Calculated properties

Crystal  Symmetry  System  experiment  Functional  Remark  Result
Hf1 N4 Ta1 Ti2  I4/mmm  using the HfZrTi<sub>2</sub>N<sub>4</sub> cell parameters  -  DFT (PBEsol)  -  DOS near E<sub>F</sub> (about ±0.2 eV) 0.443 states/eV per atom
tellurium disulfide (TeS<sub>2</sub>)  R-3m  (0001)-plane biaxial strain: -2%  -  r²SCAN+D3(BJ)  -  strain energy 7.511 meV/atom; average in-plane stress (tensile positive) -2.512 GPa
TiNb2V  F-43m  -  -  DFT (PBEsol)  -  calculated bandgap energy 0.00 eV
Na1 S2 Y1  P2/m  -  -  DFT (PBEsol)  -  static dielectric constant 13.7
Ca1 Ge1 Se4 Zn1  I-4  -  -  mTASK  -  CBM effective mass 3.48 m_0
Cl4 Mo1 O1 Tl1  C2  (100)-plane biaxial strain: +1.5%  -  vdW-DF-C09  -  volume 22.2 Å³/atom
Nb1 Pt4 Zn3  I4/mmm  -  -  HSE06 hybrid DFT  -  DOS near E<sub>F</sub> (about ±0.4 eV) 0.424 states/eV per atom; VRH shear modulus G 68.74 GPa; VRH Young's modulus 185.3 GPa; frequency of the highest optical mode at Γ in the computed cell 229.7 cm⁻¹; mixing energy relative to NbPt and ZnPt in the P4/mmm structure 156.5 meV/atom; ν<sub>VRH</sub> 0.348
Mo1 O4 S4 W3  Pm  uniaxial [100] strain of -2%  -  r²SCAN+D3(BJ)  -  strain energy 6.276 meV/atom; uniaxial stress σ (positive in tension) -6.919 GPa
As3 S1 Sc4  Cmmm  -  -  MS-B86bl  -  volume 20.2 Å³/atom
Cd4SbAsCl2  I-4  -  -  DFT-LDA  doubtful: it includes the strain energy of another functional's geometry  ΔE<sub>f</sub> -0.35 eV atom⁻¹
Hg1 Mg1 Se4 Te2 Zn4  Cm  -  -  DFT (PBEsol)  -  CBM effective mass 0.09 m_0
Lu2 Mg1 O1 Y1  P4/mmm  -  -  DFT (PBEsol)  -  volume 20.7 Å³/atom
TiTa2Nb3C3  R3  -  -  MACE-MPA-0 (machine-learned potential)  doubtful: the cell is unstable against strain in DFT  VRH shear modulus G 93.51 GPa; VRH Young's modulus 247.4 GPa; C<sub>11</sub> 410.1 GPa; C<sub>12</sub> 149.6 GPa; C<sub>13</sub> 141.3 GPa; C<sub>33</sub> 411.8 GPa
Heusler HfCo<sub>2</sub>Ga  -  uniaxial [111] strain of -1%  -  PBEsol+DMFT  -  maximum long-time d-shell magnetic moment in the paramagnetic phase 0.392 Bohr magnetons; largest instantaneous d-shell moment m<sub>inst</sub> 1.433 Bohr magnetons; mass enhancement m*/m 1.772
Cs1 F6 Na1 Pb1  P312  -  -  DFT (PBEsol)  -  ΔE<sub>f</sub> -2.40 eV atom⁻¹
Be2 Br1 Cl5 Cs2  Cm  -  -  DFT (PBEsol)  -  static dielectric constant 6.0
Co1 Ge1 Pt1 Si1  Pmn2<sub>1</sub>  -  -  HSEsol+SOC  -  calculated bandgap energy 0.00 eV
hexagonal magnesium diboride  -  uniaxial [11-20] strain of -3%  -  mBEEF  doubtful  strain energy 10.79 meV/atom
Ba1 O6 Pt1 S1  P312  -  -  PET-OMat-S (machine-learned potential)  -  VRH shear modulus G 43.16 GPa; VRH Young's modulus 114.2 GPa; C<sub>11</sub> 216.8 GPa; C<sub>12</sub> 109.8 GPa; C<sub>13</sub> 56.43 GPa; C<sub>33</sub> 135.8 GPa
Ge3 Si2 Sn1  Cm  -  -  DFT (PBEsol)  -  VRH shear modulus G 46.76 GPa; VRH Young's modulus 114.7 GPa; ν<sub>VRH</sub> 0.226; H<sub>V</sub> (empirical estimate) 7.061 GPa; polycrystalline P-wave velocity 5.342 km s⁻¹; transverse acoustic velocity v<sub>T</sub> in polycrystalline form 3.177 km s⁻¹
LaVO4  I41/a  -  LaVO4 (P21/c): volume 13.91 Å³/atom (diffraction)  HSE06 hybrid DFT  -  volume 13.4 Å³/atom
Al1 Be4 Ir1  F-43m  -  -  DFT (PBEsol)  -  hole effective mass (harmonic mean over directions) 0.290 m_0; VRH shear modulus G 175.5 GPa; VRH Young's modulus 402.7 GPa; C<sub>11</sub> 436.8 GPa; C<sub>12</sub> 67.25 GPa
Bi2 P6 Sn3  R3m  -  -  HSE06 hybrid DFT  -  volume 22.4 Å³/atom
Mg3N2  P63/mmc  -  -  r2SCAN meta-GGA  without LO-TO splitting  highest phonon wavenumber at q = 0 (without LO–TO splitting) 688 cm⁻¹
Ni3 Pd1 Si4  Amm2  (100)-plane biaxial strain: -2%  -  r2SCAN meta-GGA  -  a-axis length 3.386 Å; unit-cell edge length b 6.029 Å; c lattice constant 9.321 Å; mass density 6.891 g/cm3; nearest-neighbor distance averaged over all atoms 2.297 Å; minimum first-shell distance around Si 2.279 Å
Cu1 In1 Pd4  P3m1  -  -  DFT (PBEsol)  -  Debye temperature Θ<sub>D</sub> from the average sound velocity 250.2 K
Fe3 Ge1  Pm-3m  (001)-plane biaxial strain: +1.6%  -  DFT (PBEsol)  without LO-TO splitting  highest phonon wavenumber at q = 0 (without LO–TO splitting) 284 cm⁻¹
Au1 In1 Sn2  P4/mmm  -  -  r2SCAN meta-GGA  doubtful  DOS near E<sub>F</sub> (about ±0.2 eV) 0.427 states/eV per atom; avg. Fermi velocity v<sub>F</sub> 8.483 10⁵ m/s
F2 I1 K1  P6<sub>3</sub>/mmc  (10-10)-plane biaxial strain: +1.5%  -  HSE06 hybrid DFT  without LO-TO splitting  highest phonon wavenumber at q = 0 (without LO–TO splitting) 472 cm⁻¹
Al4As3Sb  R3m  -  -  B3LYP  -  calculated bandgap energy 1.93 eV
LiHfPtIn  F-43m  -  -  B1WC  -  calculated bandgap energy 1.73 eV
C1 K1  Immm  -  C1 K1 (I41/acd): density 1.62 g/cm³ (X-ray)  HSE06 hybrid DFT  -  mass density 1.605 g/cm3; nearest-neighbor distance averaged over all atoms 2.131 Å; a-axis length 4.783 Å; unit-cell edge length b 6.028 Å; c lattice constant 7.338 Å; average K-site bond length (6 nearest neighbors) 3.057 Å